Simulation summary

compound; space group; case; theory; remark; result; experiment
manganese aluminium boride MAB phase; -; +1% uniaxial deformation along [001]; PBEsol; -; "lattice constant a 2.865 Å; lattice constant b 10.98 Å; lattice constant c 2.826 Å; density 5.921 g/cm³; mean distance to the nearest neighbour 1.991 Å; shortest distance from Mn to its first shell of neighbours 2.117 Å"; Mn2AlB2 (Cmmm): a = 2.921, b = 11.071, c = 2.897 Å (single crystal, 296 K, single-crystal X-ray diffraction, on the paper's own axes)
In3AlP3As; P3m1; -; HSE06; -; "lattice constant a 4.120 Å; lattice constant c 13.57 Å; density 4.489 g/cm³; mean distance to the nearest neighbour 2.495 Å; shortest distance from Al to its first shell of neighbours 2.372 Å; longest distance from Al to its first shell of neighbours 2.475 Å"; -
NaCuCdS2; P3m1; at 1.5 GPa; HSE06; -; "lattice constant a 3.967 Å; lattice constant c 7.245 Å; density 4.424 g/cm³; mean distance to the nearest neighbour 2.507 Å; shortest distance from Cd to its first shell of neighbours 2.524 Å; longest distance from Cd to its first shell of neighbours 2.550 Å"; -
tetragonal Pt2BaAs; I-42d, No. 122; -; r2SCAN; -; "lattice constant a 5.230 Å; lattice constant c 16.17 Å; density 9.048 g/cm³; mean distance to the nearest neighbour 2.679 Å"; -
rhombohedral CuCo3TiTa; R3m, No. 160; +1.6% uniaxial deformation along [0001]; r2SCAN; -; "lattice constant a 4.741 Å; lattice constant c 11.51 Å; density 10.43 g/cm³; mean distance to the nearest neighbour 2.483 Å; shortest distance from Co to its first shell of neighbours 2.353 Å; longest distance from Co to its first shell of neighbours 2.375 Å"; -
TlSnSbBr6; P312; -2.4% biaxial strain in the (0001) plane; HSE06; -; "lattice constant a 7.306 Å; lattice constant c 7.593 Å; density 4.372 g/cm³; mean distance to the nearest neighbour 2.888 Å; shortest distance from Sb to its first shell of neighbours 2.807 Å; longest distance from Sb to its first shell of neighbours 2.807 Å"; -
monoclinic NiPtCo6; C2/m, No. 12; +2.4% uniaxial deformation along [100]; PBEsol; -; "lattice constant a 8.080 Å; lattice constant b 3.500 Å; lattice constant c 7.091 Å; density 11.28 g/cm³; mean distance to the nearest neighbour 2.438 Å; shortest distance from Ni to its first shell of neighbours 2.437 Å"; -
hexagonal SnPtU; P-62m, No. 189; -; PBEsol; -; "lattice constant a 7.301 Å; lattice constant c 4.144 Å; density 14.37 g/cm³; mean distance to the nearest neighbour 2.854 Å; shortest distance from Sn to its first shell of neighbours 2.769 Å; longest distance from Sn to its first shell of neighbours 2.781 Å"; -
Fe2AsI; R3m; -; rev-vdW-DF2; doubtful: the run may have ended in a false, metastable or unconverged electronic or spin state; "lattice constant a 3.623 Å; lattice constant c 22.02 Å; density 6.237 g/cm³; mean distance to the nearest neighbour 2.469 Å; shortest distance from As to its first shell of neighbours 2.386 Å; longest distance from As to its first shell of neighbours 2.431 Å"; -
triclinic C12H12N2Te2; P-1, No. 2; under an applied pressure of 3 GPa; HSE06+D3; -; "lattice constant a 6.442 Å; lattice constant b 7.106 Å; lattice constant c 7.336 Å; density 2.660 g/cm³; mean distance to the nearest neighbour 1.213 Å; shortest distance from C to its first shell of neighbours 1.077 Å"; -
Rh3NiAl6; Amm2; at 12 GPa; r2SCAN; -; "lattice constant a 4.273 Å; lattice constant b 4.273 Å; lattice constant c 13.86 Å; density 6.946 g/cm³; mean distance to the nearest neighbour 2.490 Å; shortest distance from Rh to its first shell of neighbours 2.463 Å"; -
Mg2Cd3ZnO6; P2/m; -0.5% uniaxial strain along [010]; r2SCAN; -; "lattice constant a 5.604 Å; lattice constant b 3.171 Å; lattice constant c 8.020 Å; density 6.377 g/cm³; mean distance to the nearest neighbour 2.104 Å; shortest distance from O to its first shell of neighbours 1.916 Å"; -